Calculated properties

compound  symmetry  functional  atomic volume [Å^3/atom]  lab value
Cd6Se3Te2S  Cm  PBEsol  29.5  -
orthorhombic Ge6PbSi4Sn  C222  GFN1-xTB (tight binding)  25.1  -
tetragonal titanium telluride (Ti5Te4)  I4/m  PBE  21.6  volume 21.65 Å³/atom (diffraction)
cubic lithium barium calcium hydride (Li2BaCaH6)  Fm-3m  MACE-MPA-0 (machine-learned potential)  11.5  -
orthorhombic argentic fluoride  -  rev-vdW-DF2  14.0  volume 13.80 Å³/atom (diffraction)
orthorhombic tungsten molybdenum silicide (W2MoSi6)  Immm  SevenNet-0 (machine-learned potential)  13.7  -
orthorhombic Au4P4PbSi  Amm2  PET-OMat-S (machine-learned potential)  20.8  -
trigonal AlAs3Ga3Sb  P3m1  PBE  25.4  -
orthorhombic Ru-Rh-Ni-Al compound Ru2Rh3NiAl6  Pmmm  PBE  13.3  -
monoclinic barium diazenide  C2/c  r2SCAN  18.5  volume 18.39 Å³/atom (295 K, diffraction)
tetragonal BiO8Si2Ta  I-4m2  MACE-MPA-0 (machine-learned potential)  11.9  -
Pb4Hf2Sb2O13  Imm2  SevenNet-l3i5 (machine-learned potential)  14.8  -
TiMo2NiGe8  Pm  PBEsol  15.7  -
orthorhombic tantalum niobium tungsten oxide (TaNbW2O8)  Cmm2  PET-OMAD-S (machine-learned potential)  11.4  -
tetragonal yttrium scandium indium nitride (YScInN3)  I4mm  PET-OMat-S (machine-learned potential)  13.2  -
tetragonal NNb2Si  P4/mmm  PET-MAD-S 1.6 (machine-learned potential)  13.9  -
monoclinic cadmium pyrovanadate  C2/m  SevenNet-0 (machine-learned potential)  14.9  Cd2V2O7 (P-1): volume 12.79 Å³/atom (296 K, diffraction)
tetragonal CN4Nb5  I4/m  PBE  10.9  -
monoclinic AsGaInP  Cm  PET-OMat-S+D3(BJ) (machine-learned potential)  24.2  -
monoclinic BiSSbSeTe  Cm  PBE+D3(BJ)  28.0  -
hexagonal Ge2Mn6Si2Sn2Y  P6/mmm  PBE  15.2  -
c-boron monophosphide  -  PET-OMat-S+D3(BJ) (machine-learned potential)  11.4  volume 11.68 Å³/atom (diffraction)
monoclinic indium gallium telluride (InGaTe2)  P2/m  PBE  28.6  -
tetragonal tantalum iron bismuth antimonide (Ta2Fe2BiSb)  P-4m2  MACE-MPA-0 (machine-learned potential)  17.5  -